Simulation summary

With DFT (LDA), we obtain for Cu₂Se₄SnZn in Ama2, #40 a volume per atom of 22.2 Å3/atom. Measurements on Cu2Se4SnZn (I-42m) find a volume of 22.93 Å³/atom (diffraction). Calculations on AlBiLa₂O₆ in P-6m2, #187 (on the lattice of La2YAlO6) with optB88-vdW yield a m_h* (harmonic average over directions) of 0.893 m0. Calculations on HgIn₂S₄ in I-4, #82 with DFT (PBEsol) yield a m_h* (harmonic average over directions) of 0.324 m0. Calculations on R8 Si in R-3 with DFT (PBE) (remark: doubtful) yield a θ_D^el of 623.4 K. Measurements on Si (Fd-3m) find a Debye temperature of 658 K (value at 0 K). With PBE+D3(BJ), we obtain for Sb₃ScSeTe₅ in Cm, #8 a volume per atom of 29.3 Å3/atom. Calculations on HfTi3O8 in Cmmm with DFT (PBEsol) yield a m_h* (harmonic average over directions) of 2.510 m0. With PET-OMat-S+D3(BJ) (machine-learned potential), we obtain for a sheet of ordered W₀.₅Mo₀.₅S₂ (on the lattice of WMoSe4) a lowest zone-centre optic mode frequency (negative when imaginary) of 137.3 cm⁻¹. With DFT (PBEsol), we obtain for PVZr in Pnma, #62 (-0.5% biaxial strain in the (100) plane) an electronic DOS in a window of about ±0.4 eV centered on the Fermi energy of 0.501 states/eV per atom, a strain energy E_s of 0.966 meV/atom and a mean in-plane stress σ_∥ (positive = tensile) of -1.760 GPa. Calculations on Sn2PbSi in P-4m2 with DFT (PBEsol) (remark: doubtful) yield an electronic DOS in a window of about ±0.2 eV centered on the Fermi energy of 0.119 states/eV per atom. Calculations on a sheet of ordered SnS₀.₅Se₁.₅ with DFT (r2SCAN) yield an E_vac − E_VBM of 6.37 eV. Calculations on Ni2ReSn in Fm-3m (on the lattice of Ni2MnSn) with WC yield a net magnetic moment μ of 0.27 μ_B/atom. With PET-OMat-S (machine-learned potential), we obtain for AlH₂ScTe₂ in Pmm2, #25 (at 4 GPa) (remark: doubtful: it relaxed to a cell whose proportions differ from the given one's by over 8%) a volume per atom of 16.6 Å3/atom.